compound  space group  case  functional  remark  result  measured
tetragonal AgCs₂Br  P4/mmm, #123  -  GW (G0W0 from r2SCAN)  -  computed E_gap 2.1 eV  -
Sr2ZnCdO2Te2  Cm  -  MACE-MPA-0+D3(BJ) (machine-learned potential)  -  Voigt–Reuss–Hill shear modulus 22.31 GPa; E_Hill 57.21 GPa; max. Γ phonon freq. (computed cell) 472.8 cm^-1; alloy formation enthalpy from the Cmc21 parent compounds SrZnOTe and SrCdOTe -7.777 meV atom⁻¹; VRH Poisson's ratio 0.282; longitudinal sound velocity vl (polycrystalline) 3.668 km/s  -
α-SnSe  Pnma  -  evGW@r2SCAN  -  computed E_gap 1.0 eV  band gap = 0.88 eV (polycrystal, 95% dense, UV-Vis-NIR reflectance)
trigonal Pt₃Ti₂ZrSi₃  P3m1, #156  (0001) in-plane biaxial strain of -1%  PBEsol0  -  computed E_gap 2.4 eV  -
cubic ZnAgAuHf  F-43m, #216  -  r2SCAN meta-GGA  -  ρ 13.16 g cm⁻³; avg. NN distance rNN 2.823 angstrom; cell length a 6.519 angstrom; average of the 8 shortest interatomic distances from the Ag site 2.823 angstrom  -
monoclinic CoTe₅  P2/m, #10  -  r2SCAN meta-GGA  doubtful; without LO-TO splitting  highest Γ-point phonon frequency 209 cm^-1  -
BaFe2Si2N  I4/mmm  -  WC  -  E_form -0.5 eV/atom  -
orthorhombic ZrCaO₃  Cmcm, #63  -  DFT (PBEsol)  -  V/N 12 Å³ per atom  ZrCaO3 (Pm-3m): volume = 12.99 Å³/atom (diffraction)